First-principles data

Compound & Space group & System & expt. & Method & Result \\
\hline
InAs & P6$_3$/mmc, no. 194 & - & - & DFT-PBEsol & lowest optical phonon frequency at Γ (imaginary shown as negative) 75.06 cm⁻¹ \\
ScGe$_2$SbTe$_5$ & P3m1, no. 156 & -0.8% uniaxial deformation along [1-100] & - & rev-vdW-DF2 & computed VBM–CBM gap 0.39 eV \\
Ga3AlN4 & P3m1 & -2.25% uniaxial strain along [0001] & - & DFT-PBE & static dielectric constant ε$_0$ 10.1 \\
CdSnO$_2$ & P2$_1$/m, no. 11 & at 2 gigapascals & - & optB88-vdW & electron band mass 0.40 m_0 \\
Pb$_2$CGe & P-4m2, no. 115 & - & - & rev-vdW-DF2 & computed VBM–CBM gap 0.00 eV \\
PtPd2Ni3Si3 & Pm & +1% biaxial strain in the (001) plane & - & DFT-PBE & average volume per atom 13.3 Å3/atom \\
2H-CrSe$_2$ & - & biaxially strained by +2% in the (0001) plane & CrSe2 (1H (trigonal prismatic) monolayer, P63/mmc): band gap = 0.75 eV (monolayer, film, nanostructure, scanning tunneling spectroscopy) & PBE0 & computed minimum vertical band gap 1.770 eV \\
AuLi$_2$AsSe$_4$ & P-42m, no. 111 & lattice parameters set to AuLi$_2$AsS$_4$ values & - & DFT-r2SCAN & computed minimum vertical band gap 0.262 eV \\